We ran GW (G0W0 from LDA) on Mg2Si in Fm-3m, cubic and found that its calculated band gap is 0.64 eV. Experimentally, it has a band gap of 0.77 eV (extrapolated to 0 K).
We ran LDA+SOC on zinc-blende ZnSe in F-43m (+2% uniaxial strain along [111]) and found that its calculated band gap is 0.88 eV. Experiment gives unstrained ZnSe (cubic, F-43m) a band gap of 2.6 eV.
When GaAlAs2 in P-4m2 (on the lattice of GaAlP2) is calculated with PBEsol, the calculated band gap is 1.13 eV.
When BPSe4 in I-4, tetragonal is calculated with PBE0@PBE, the calculated band gap is 2.43 eV.
When rock-salt RbI in Fm-3m (at 2 GPa) is calculated with PBE, the calculated band gap is 4.25 eV. Measurements on RbI (rocksalt, Fm-3m) at ambient pressure find a band gap of 6.1 eV.
When NaCl ((001) in-plane biaxial strain of +0.75%) is calculated with GW (G0W0 from PBE), the calculated band gap is 8.03 eV. When unstrained NaCl (rock-salt, Fm-3m) is measured, the band gap is 8.5 eV (approximate).
We ran HSE06@PBE on ordered ZnS0.5Te0.5 in P3m1, trigonal ((0001) in-plane biaxial strain of +3%, no out-of-plane cell relaxation) and found that its calculated band gap is 1.05 eV. In the lab, unstrained ZnS0.5Te0.5 (alloy) shows a band gap of 2.36 eV.
When YLaO3 in P3m1, trigonal (at a pressure of 3 GPa) is calculated with GW (G0W0 from PBE), the calculated band gap is 5.90 eV.
When ordered Mg2Sn0.75Ge0.25 in Pm-3m, cubic is calculated with PW91 (remark: doubtful: the gap is so narrow that the bands may be crossed or inverted), the calculated band gap is 0.03 eV.
When zinc-blende CdS in F-43m, cubic ((110) in-plane biaxial strain of +2.25%) is calculated with HSE06@PBE, the calculated band gap is 1.85 eV. When unstrained CdS (sphalerite, F-43m) is measured, the band gap is 2.42 eV (298 K).
We ran TPSS on zinc-blende ZnS in F-43m, cubic ((001) in-plane biaxial strain of -3%) and found that its calculated band gap is 2.29 eV. In experiments on ZnS (sphalerite, F-43m), the band gap is 3.8 eV (p-type).
When ordered In0.5Ga0.5N in R3m, rhombohedral (+3% uniaxial deformation along [0001], cell otherwise fixed) is calculated with PBEsol, the calculated band gap is 0.00 eV. In experiments on In0.5Ga0.5N (alloy, wurtzite, P63mc), the band gap is 1.75 eV (film, 295 K, optical absorption).
When AlB2-type VB2 in P6/mmm (at 10 GPa) is calculated with PBEsol, the calculated band gap is 0.00 eV. Experimentally, VB2 (P6/mmm) at ambient pressure has a band gap of 0 eV (a metal, no gap).
When tetragonal rutile SnO2 is calculated with TPSS, the calculated band gap is 0.97 eV. In experiments on it, the band gap is 3.8 eV (rutile, powder, UV-vis-NIR diffuse reflectance).
We ran HSE06@PBE on MgCaS2 in P4/mmm, tetragonal and found that its calculated band gap is 3.25 eV.
When SnGaSrH in P3m1, trigonal is calculated with SCAN, the calculated band gap is 0.58 eV.
When antifluorite Na2Te is calculated with HSE06@PBE, the calculated band gap is 2.82 eV.
We ran PBEsol on bcc K (uniaxial [110] strain of -1%) and found that its calculated band gap is 0.00 eV. In experiments on unstrained K (Im-3m), the band gap is 0 eV (a metal, no gap).
When MgAgAs-type PtTiGe is calculated with GW (G0W0 from PBEsol), the calculated band gap is 1.26 eV.
We ran optB88-vdW on α-Pt2Si and found that its calculated band gap is 0.00 eV.
We ran LDA on InSc2N3 in I4/mmm, tetragonal and found that its calculated band gap is 0.33 eV.
When BiAgRb2Cl6 in Fm-3m, cubic (lattice fixed to that of Cs2AgBiCl6) is calculated with r2SCAN, the calculated band gap is 2.18 eV.
When AuCu3-type In3Y in Pm-3m, cubic ((001) in-plane biaxial strain of -4.5%) is calculated with LDA, the calculated band gap is 0.00 eV. In experiments on unstrained In3Y (Pm-3m), the band gap is 0 eV (a metal, no gap).
We ran SCAN on Ga2Sr in P6/mmm, hexagonal and found that its calculated band gap is 0.00 eV.
We ran HSE06@PBE on 2H-SiC in P63mc (+4.5% biaxial strain in the (10-10) plane) and found that its calculated band gap is 2.83 eV. In experiments on unstrained SiC (P63mc), the band gap is 3.33 eV (optical).
When rhombohedral LaAlO3 in R-3c (at 3 GPa) is calculated with HSE06@PBE, the calculated band gap is 5.68 eV. When LaAlO3 (R-3c) at ambient pressure is measured, the band gap is 5.6 eV (single crystal, optical measurement).
We ran WC on Ta2CaO6 in P-31m, trigonal and found that its calculated band gap is 4.17 eV. Experiment gives Ta2CaO6 (phase not stated) a band gap of 4.0 eV.
We ran revPBE on lonsdaleite Si and found that its calculated band gap is 0.53 eV. As measured, it has a band gap of 1.2 eV (4-layer polytype, optical transmission).
When B4 MgSe is calculated with GW (G0W0 from PBEsol), the calculated band gap is 3.99 eV. Experiment gives MgSe (zincblende, F-43m) a band gap of 4.0 eV.
We ran PBE on NbTi2CN2 in I4/mmm, tetragonal (lattice fixed to that of Ti2HfCN2) and found that its calculated band gap is 0.00 eV.
When delta-AuSn in P63/mmc (+0.8% biaxial strain in the (11-20) plane) is calculated with PW91, the calculated band gap is 0.00 eV. In experiments on unstrained AuSn (B8_1, P63/mmc), the band gap is 0 eV (a metal, no gap).
We ran r2SCAN on B1 CaS and found that its calculated band gap is 2.75 eV. In the lab, CaS (Fm-3m) shows a band gap of 4.41 eV.